Simulation summary

Q: What does GFN1-xTB (tight binding) give for GeSi3 (P-4m2)?
A: The volume per atom is 22.6 Å³ per atom.

Measurements on unstrained TiO2 (rutile, P42/mnm) find a smallest direct gap of 3.2 eV.
Task: estimate the GGA-PBE result for rutile TiO2 (P42/mnm) (+1% uniaxial strain along [001]).
Answer: computed Eg^dir 1.794 eV

Measurements on unstrained C (Fd-3m) find a volume of 5.67 Å³/atom (diffraction).
Q: What does SCC-DFTB (tight binding) give for BC8 C ((110) biaxial strain, ε = -2.4%)?
A: The volume per atom is 5.4 Å³ per atom.

Task: estimate the GGA-PBEsol result for Ga₂AlP₃ (I4̄m2, no. 119).
Answer: compression modulus 86 GPa